Simulation summary

| compound | space group | case | functional | remark | result | experiment |
|---|---|---|---|---|---|---|
| La<sub>4</sub>O<sub>16</sub>SiV<sub>3</sub> | P1, triclinic | - | r²SCAN+U | - | E<sub>f</sub> -3.17 eV atom⁻¹ | - |
| Ba<sub>2</sub>PdSi | P2<sub>1</sub>/m, monoclinic | - | r²SCAN, harmonic | - | frequency of the lowest-lying optic mode at the Brillouin-zone centre (r²SCAN, imaginary taken as negative) 32 cm-1; highest zone-centre mode frequency from r²SCAN, neglecting LO–TO splitting 278 cm-1; minimum r2SCAN phonon frequency at cell-doubling zone-boundary points (negative if imaginary) 12 cm-1; frequency of the most unstable phonon mode from r2SCAN (negative, or 0 if all modes are stable) 0 cm-1; maximum phonon frequency (r2SCAN) 295 cm-1; average phonon frequency ⟨ω⟩ calculated with r2SCAN 109 cm-1 | - |
| Pt14Te25 | P3 | - | r²SCAN+rVV10 | - | volume 24.3 A^3/atom | - |
| Ni<sub>8</sub>O<sub>9</sub> | R-3m, rhombohedral | - | r²SCAN+U+rVV10 | - | theoretical density 6.58 g/cc; decomposition energy ΔE<sub>d</sub> (compound minus competing phases) 30 meV atom⁻¹ | - |
| Ba<sub>3</sub>Bi<sub>4</sub>O<sub>12</sub>Pb | R-3, rhombohedral | - | DFT (r2SCAN) | - | magnetization M 0.00 μB per atom | - |
| In<sub>3</sub>N<sub>6</sub>W<sub>4</sub> | P-6m2, hexagonal | - | r²SCAN+rVV10 | - | E<sub>f</sub> -0.47 eV atom⁻¹ | - |
| monoclinic Lu2O3 | C2/m | (20-1) surface | DFT (r2SCAN) | - | E<sub>surf</sub> 0.96 J/m^2 | - |
| MnSe | P6<sub>3</sub>mc, hexagonal | - | r²SCAN+rVV10 | - | E<sub>f</sub> -0.91 eV atom⁻¹ | MnSe (α, Fm-3m): formation enthalpy -177.9 kJ/mol (298.15 K, evaluated from high-temperature and solubility data) |
| In<sub>2</sub>S<sub>2</sub>Se | I4<sub>1</sub>md, tetragonal | - | HSEsol | - | volume 30.4 A^3/atom | - |
| Ba<sub>8</sub>NiO<sub>87</sub>P<sub>16</sub>Ta<sub>16</sub> | R3, rhombohedral | - | DFT (r2SCAN) | - | magnetization M 0.00 μB per atom | - |
| (10-10)-oriented AuIn<sub>2</sub>KS<sub>3</sub>Se surface | P3m1, trigonal | - | r²SCAN+rVV10 | - | E<sub>surf</sub> 0.56 J/m^2 | - |
| FeO<sub>10</sub>TaTi<sub>3</sub> | C2/m, monoclinic | - | r²SCAN+U | - | theoretical density 5.05 g/cc; decomposition energy ΔE<sub>d</sub> (compound minus competing phases) 34 meV atom⁻¹ | - |
| In<sub>2</sub>O<sub>11</sub>Zn<sub>8</sub> | Immm, orthorhombic | - | DFT (r2SCAN) | - | bulk modulus B 148 GPa | - |
| LaO<sub>4</sub>Sr<sub>3</sub> | P4/mmm, tetragonal | - | r²SCAN+rVV10 | - | elastic shear modulus 63 GPa; Young's modulus 157 GPa | - |
| B<sub>2</sub>Rh<sub>2</sub>Sr | Fddd, orthorhombic | - | DFT (r2SCAN) | - | E<sub>f</sub> -0.65 eV atom⁻¹ | - |
| (21-31)-oriented AgLa<sub>3</sub>Mg<sub>3</sub>Ni<sub>2</sub> surface | P-62m, hexagonal | no spin | DFT-PBEsol | - | E<sub>surf</sub> 1.00 J/m^2 | - |
| HoSe2 | P4/nmm | - | DFT (r2SCAN) | - | theoretical density 7.95 g/cc; decomposition energy ΔE<sub>d</sub> (compound minus competing phases) 50 meV atom⁻¹; Fermi-level density of states 0.13 per eV per atom | - |
| (10-10)-oriented AsKS<sub>2</sub>Sc<sub>2</sub> surface | P6<sub>3</sub>/mmc, hexagonal | - | r²SCAN+rVV10 | - | E<sub>surf</sub> 0.82 J/m^2 | - |
| low cristobalite (O<sub>2</sub>Si) | - | - | DFT (r2SCAN) | - | volume 14.3 A^3/atom | volume 14.40 Å³/atom (338 K, diffraction) |
| Ag<sub>2</sub>Au<sub>10</sub>Cu<sub>21</sub>Pd<sub>3</sub> | Pmmm, orthorhombic | - | DFT (r2SCAN) | - | elastic shear modulus 50 GPa; Young's modulus 136 GPa | - |
| Ca9Cd2CoZr12O36 | P1 | - | DFT (r2SCAN) | the magnetic order is undecided | magnetization M 0.05 μB per atom | - |
| (20-21)-oriented AuHf<sub>2</sub> surface | P6<sub>3</sub>/mmc, hexagonal | - | DFT (r2SCAN) | - | E<sub>surf</sub> 1.52 J/m^2 | - |
| AlN | P42/mnm | - | DFT (r2SCAN) | - | volume 10.8 A^3/atom | AlN (P63mc): volume 10.43 Å³/atom (diffraction) |
| Ta28O33 | Cmmm | - | DFT (r2SCAN) | - | volume 12.6 A^3/atom | - |